{"formula": "KH2PO4", "sg": "Cm", "expt.": "KH2PO4 (Fdd2): volume = 11.85 Å³/atom (diffraction)", "xc": "r2SCAN0", "volume [Å³/atom]": 13}